Calculated properties

CHGNet 0.3.0 (machine-learned potential) run on ordered ZrGe₀.₅Si₀.₅O₄ (I4̄), -2% equibiaxial strain in (001) finished: volume = 10.3 Å^3/atom
DFT (PBE) run on Be₄CuAl intermetallic (F4̄3m), -4.5% equibiaxial strain in (110) finished: volume = 8.9 Å^3/atom
SevenNet-0 (machine-learned potential) run on barium lead zirconium oxide (BaPbZr₂O₆) (Pmm2) finished: volume = 15.4 Å^3/atom
r2SCAN meta-GGA run on CdSnO₃ (cadmium metastannate) (R32) finished: volume = 12.9 Å^3/atom
LAK run on Ba (Fm-3m) finished: volume = 69.5 Å^3/atom [experiment: Ba (Im-3m): volume = 63.44 Å³/atom (300 K, diffraction)]
PBE+D3(BJ) run on MoReS4 (P-6m2), at 2 GPa finished: volume = 16.4 Å^3/atom
PET-MAD-S 1.6 (machine-learned potential) run on ordered W₀.₂₅Mo₀.₇₅N (Fmm2), +1.6% uniaxial strain parallel to [010] finished: volume = 10.2 Å^3/atom
DFT-LDA run on AgAl₂Au intermetallic (Cmmm) finished: volume = 16.4 Å^3/atom
DFT (PBEsol) run on copper indium tungsten oxide (CuInW₂O₈) (C2/c), -1.2% equibiaxial strain in (100) finished: volume = 11.4 Å^3/atom [experiment: unstrained CuInW2O8 (C2/c): volume = 11.68 Å³/atom (diffraction)]
MACE-MPA-0 (machine-learned potential) run on tin strontium niobium oxide (Sn₃SrNb₂O₉) (P3̄m1) finished: volume = 16.4 Å^3/atom
DFT (PBE) run on chalcopyrite copper aluminium disulphide, +2% uniaxial strain parallel to [100] finished: volume = 18.9 Å^3/atom [experiment: unstrained CuAlS2 (I-42d): volume = 18.38 Å³/atom (diffraction)]
DFT (PBE) run on FeB (iron monoboride) (I4₁/amd) finished: volume = 8.0 Å^3/atom [experiment: FeB (Pnma): volume = 8.23 Å³/atom (300 K, diffraction)]
DFT (PBE) run on Bi₄O₄SeTe (C2/m) finished: volume = 20.0 Å^3/atom
DFT-LDA run on ordered W₁.₅Mo₁.₅BP (Amm2), +1% equibiaxial strain in (001) finished: volume = 12.5 Å^3/atom
SevenNet-l3i5 (machine-learned potential) run on LuYZrTa intermetallic (Pmm2), -1.5% equibiaxial strain in (001) finished: volume = 24.5 Å^3/atom
r2SCAN meta-GGA run on barium titanium tin oxide (Ba₂TiSnO₆) (P4/mmm) finished: volume = 13.5 Å^3/atom
DFT (PBEsol) run on CaZn₂ intermetallic (Imma) finished: volume = 20.2 Å^3/atom
PET-MAD-S 1.6 (machine-learned potential) run on Cu₃PSb (Pmm2) (remark: doubtful: it relaxed to a cell whose proportions differ from the given one's by over 8%) finished: volume = 17.2 Å^3/atom
DFT (PBE) run on Cd2Zn3S4Se (R3m) finished: volume = 23.2 Å^3/atom
MACE-MPA-0+D3(BJ) (machine-learned potential) run on paraguanajuatite (dibismuth triselenide) finished: volume = 28.3 Å^3/atom [experiment: volume = 28.38 Å³/atom (diffraction)]
PW91 run on titanium platinum silicide (TiPtSi) (F4̄3m), -0.8% equibiaxial strain in (001) finished: volume = 17.0 Å^3/atom
DFT (PBE) run on ordered SrHf₀.₅Ti₀.₅O₃ (P4/mmm), external pressure of 20 GPa finished: volume = 12.0 Å^3/atom
CHGNet 0.3.0+D3(BJ) (machine-learned potential) run on LaYO₃ (lanthanum yttriate) (P3m1), -3.6% equibiaxial strain in (112̄0) finished: volume = 14.5 Å^3/atom
SevenNet-0 (machine-learned potential) run on yttrium titanium oxide (YTiO₃) (P6₃/mmc) finished: volume = 13.0 Å^3/atom [experiment: YTiO3 (Pnma): volume = 11.47 Å³/atom (127 K, diffraction)]